First-principles data

When orthorhombic Y3InTe2 in #71 is calculated with HSE06 hybrid DFT, the theoretical energy gap is 0.00 eV.
We ran r2SCAN meta-GGA on orthorhombic Ca3CrN4 in #62 and found that its theoretical energy gap is 1.76 eV.
We ran HSE06 hybrid DFT on rhombohedral Y8Pt3Se4S in #166 and found that its theoretical energy gap is 0.00 eV.
When tetragonal La2CdO2Se2 in #137 is calculated with HSE06 hybrid DFT, the theoretical energy gap is 3.03 eV. In experiments on it, the band gap is 3.3 eV (tetragonal, approximate).
We ran r2SCAN meta-GGA on tetragonal Sr2Pt3AlSi4 in #115 and found that its theoretical energy gap is 0.00 eV.
We ran HSE06 hybrid DFT on monoclinic C11H13N3O3 in #4 and found that its theoretical energy gap is 3.83 eV.
When tetragonal SrMgIn2 in #123 is calculated with r2SCAN meta-GGA, the theoretical energy gap is 0.00 eV.
We ran r2SCAN meta-GGA on tetragonal Mg5Pd4Al in #123 and found that its theoretical energy gap is 0.00 eV.
We ran HSE06 hybrid DFT on triclinic Rb4B9Se9 in #2 and found that its theoretical energy gap is 3.18 eV.
We ran HSE06 hybrid DFT on hexagonal Pb5(PO4)3I in #176 and found that its theoretical energy gap is 3.17 eV.
We ran HSE06 hybrid DFT on tetragonal PbCeV2O8 in #119 and found that its theoretical energy gap is 1.70 eV.
When MnBr2 in R-3m is calculated with r2SCAN+U+rVV10, the theoretical energy gap is 3.51 eV. In experiments on MnBr2 (P-3m1), the band gap is 5.1 eV (film, 2 layers, 1.7 K, scanning tunnelling spectroscopy).
When RuRh2Pt6 in C2/m is calculated with HSE06 hybrid DFT, the theoretical energy gap is 0.00 eV.
We ran HSE06 hybrid DFT on hexagonal Sr5O(AsO4)3 in #176 and found that its theoretical energy gap is 3.57 eV.
When rhombohedral RbGdSeS in #160 is calculated with HSE06 hybrid DFT, the theoretical energy gap is 2.88 eV.
We ran r2SCAN+rVV10 on orthorhombic La3HfSe6 in #58 and found that its theoretical energy gap is 0.00 eV.
We ran r2SCAN meta-GGA on hexagonal PdSe in #194 and found that its theoretical energy gap is 0.00 eV. When PdSe (B34, P42/m) is measured, the band gap is 0.2 eV (polycrystal, thermal gap, n-type).
When SnF4 in Ccce is calculated with HSE06 hybrid DFT, the theoretical energy gap is 5.52 eV.
We ran HSE06 hybrid DFT on SrCuAlTe3 in P21/m and found that its theoretical energy gap is 0.90 eV.
We ran HSE06 hybrid DFT on CrSiF6·4H2O in P21/c and found that its theoretical energy gap is 4.57 eV.
We ran HSE06 hybrid DFT on monoclinic Rb3WI2F6 in #12 and found that its theoretical energy gap is 2.18 eV.
When monoclinic Cu2MnTe3 in #11 is calculated with HSE06 hybrid DFT, the theoretical energy gap is 0.00 eV.
We ran HSE06 hybrid DFT on Ba6Rh2AsI3 in C2/m and found that its theoretical energy gap is 1.26 eV.
When Ca2PtZn4Ge3 in P-4m2 is calculated with HSE06 hybrid DFT, the theoretical energy gap is 0.00 eV.
When rhombohedral CsPt(PO4)2 in #148 is calculated with HSE06 hybrid DFT, the theoretical energy gap is 0.00 eV.
We ran HSE06 hybrid DFT on rhombohedral ThTcI in #166 and found that its theoretical energy gap is 0.00 eV.
We ran HSE06 hybrid DFT on Hg2Nb2O7 pyrochlore and found that its theoretical energy gap is 2.05 eV. Experimentally, it has a band gap of 1.8 eV.
When monoclinic AgMoCl4 in #15 is calculated with r2SCAN+U+rVV10, the theoretical energy gap is 2.80 eV.
When orthorhombic Hg2ZnO3 in #36 is calculated with HSE06 hybrid DFT, the theoretical energy gap is 0.05 eV.
When tetragonal CsLi2NbS4 in #121 is calculated with HSE06 hybrid DFT, the theoretical energy gap is 3.00 eV.
We ran HSE06 hybrid DFT on orthorhombic MgTi2O5 in #63 and found that its theoretical energy gap is 4.52 eV. Experiment gives MgTi2O5 (Cmcm) a band gap of 3.4 eV (pseudobrookite).
When orthorhombic BiInTe in #62 is calculated with GW (G0W0 from r2SCAN), the theoretical energy gap is 1.04 eV.